With r2SCAN, we obtain for a (11-20) film of CdInSbSe (about 9 Å thick (on the ordered crystal's own axes), with P for the outermost Sb) a valence band maximum below the vacuum level of 5.53 eV.
Calculations on a substitutional As impurity at the Se site in HfZr2S4Se2 [P-3m1] (site fraction 1/8) with HSE06+D3(BJ) yield a calculated widest band gap in the vicinity of the Fermi level of 0.595 eV and a calculated energy gap between occupied and unoccupied states of 0.000 eV.
Calculations on the (100) surface of Ba2YTaO6 [I4/m] (5.9 Å film) with r2SCAN yield a calculated energy band gap of 3.91 eV. Experimentally, bulk Ba2YTaO6 (Fm-3m) has a band gap of 4.6 eV (powder, diffuse reflectance).
Calculations on the (11-20) surface of CrTiSiN [R3m] (5.8 Å film) with r2SCAN yield an average distance from each atom to its closest neighbor of 2.096 angstrom, a distance between the top and bottom atomic planes of the slab of 4.370 angstrom and a minimum atomic pair distance r_min of 1.931 angstrom.
With HSE06, we obtain for the (100) surface of SrMg2In6 [Immm] (8.9 Å film) (remark: doubtful: it includes the strain energy of another functional's geometry) an E_surf of 0.64 J/m^2.
Calculations on a neutral Ga-on-As antisite (site 4 of 4) in GaAl3As4 [P3m1] (32-atom cell) with vdW-DF-C09 (remark: doubtful) yield a net spin magnetisation per cell of 0.052 μ_B.
Calculations on Sn substituting for Zn in stannite Cu2ZnGeS4 [I-42m] (1 in 4) with PBEsol yield a calculated widest band gap in the vicinity of the Fermi level of 0.274 eV and a calculated energy gap between occupied and unoccupied states of 0.274 eV. Experiment gives undoped Cu2ZnGeS4 (stannite, I-42m) a band gap of 2.25 eV (300 K, direct).
With PET-OMat-S (machine-learned potential), we obtain for Ga2AlAsTe3 [Cm] an arithmetic mean of the Voigt and Reuss shear moduli of 21.16 GPa, an isotropic Young's modulus in the Voigt–Reuss–Hill (VRH) scheme of 52.34 GPa, an isotropic Poisson ratio (VRH) of 0.237, a polycrystalline longitudinal sound velocity of 3.514 km/s, a shear sound speed (polycrystalline) of 2.064 km/s and an elastic Debye temperature θ_D of 219.7 K.